DFT results

compound & space group & system & method & remark & result & experimental value \\
\hline
AlNiRuTa & P4mm & - & PBEsol & without LO-TO splitting & top zone-centre optical mode 328 cm^-1 & - \\
LiGeSi & R3m & (11-20) surface, 11.6 Å film & PBE & - & computed band gap E$_{g}$ 0.00 eV & - \\
Al3Ga3P2As3Sb & Cm & - & LDA & - & orientationally averaged effective hole mass (harmonic average) 0.201 m₀ & - \\
hexagonal close-packed elemental magnesium & - & - & RPBE & - & cell volume per atom 23.6 Å3/atom & volume 23.24 Å³/atom (diffraction) \\